BaLaFeNbO6 (space group I-4, no. 82) by MS2 => largest spin moment on one atom 0.078 μB
C10H8Br2Fe (space group P21), at 3 GPa by rVV10 (remark: without LO-TO splitting) => highest zone-center phonon frequency 3196 cm-1; vs expt.: C10H8Br2Fe (P21) at ambient pressure: highest zone-centre phonon = 3110 cm⁻¹ (powder, 295 K, FTIR in KBr pellet)
Pb5CdSe3S3 (space group P4/mmm, no. 123) by PET-MAD-S 1.6 (machine-learned potential) => shear modulus (Hill average) 23.70 GPa, Young's modulus (Hill average) 61.61 GPa, elastic constant C11 85.42 GPa, elastic constant C12 50.91 GPa, elastic constant C13 18.72 GPa, elastic constant C33 114.8 GPa
Sc2In3AlN6 (space group P3m1, no. 156) by PET-MAD-S 1.6 (machine-learned potential) => formation energy -0.89 eV/atom
Co2Ag3Al3 (space group P4/mmm, no. 123) by PET-OMat-S (machine-learned potential) => volume 14.6 Å³/atom
NbW2Mo8 (space group C2/m, no. 12) by rev-vdW-DF2 => density of states within about 0.4 eV of the Fermi level 0.582 states/eV per atom
Ba2CaReO6 (space group I4/m) by HSE06 (remark: doubtful: it includes the strain energy of another functional's geometry) => formation energy -2.51 eV/atom
Mg2MoSe5 (space group Cmcm), at 15 GPa by r²SCAN => reflectance at 589 nm 52.91 %, extinction coefficient at 589 nm 3.000, refractive index at 193 nm 2.094, extinction coefficient at 193 nm 1.904